Computed values

## Cd2MnSe3 (P63mc)
GGA-PBEsol results
remark: not the ground state
cell volume per atom: 27 Å³/atom

## Cr3Si (Pm-3n), (111)-plane biaxial strain: -3%
PET-OMAD-S (machine-learned potential) results
cell volume per atom: 11 Å³/atom
measured: unstrained Cr3Si (Pm-3n): volume 11.81 Å³/atom (diffraction)

## AgAsKRb (P21/m)
DFT-LDA results
cell volume per atom: 29 Å³/atom

## NaLiCl2 (Amm2)
HSE results
cell volume per atom: 24 Å³/atom

## BrF2Na (P63/mmc), uniaxial strain ε = -1% along [0001]
BEEF-vdW results
cell volume per atom: 19 Å³/atom

## NaPS2 (C2/c)
PET-MAD-S 1.6 (machine-learned potential) results
cell volume per atom: 22 Å³/atom

## RuSi4P4 (P1)
Hartree-Fock results
cell volume per atom: 18 Å³/atom

## C2Y (Cmmm)
GGA-PBEsol results
remark: doubtful: the cells may differ in a second way, such as a distortion that only some of them made, so their differences needn't come from the stated change
cell volume per atom: 11 Å³/atom
measured: C2Y (I4/mmm): volume 13.95 Å³/atom (diffraction)

## Cd2SSeTe2Zn2 (Pm)
r²SCAN results
cell volume per atom: 28 Å³/atom

## CaLaRu2Sn2 (P4mm)
r²SCAN results
cell volume per atom: 25 Å³/atom

## HfO3Sr (Cmcm), (001)-plane biaxial strain: -1.5%
r²SCAN results
cell volume per atom: 13 Å³/atom

## CuIr4Pd5 (P2/m)
PET-MAD-S 1.6 (machine-learned potential) results
cell volume per atom: 14 Å³/atom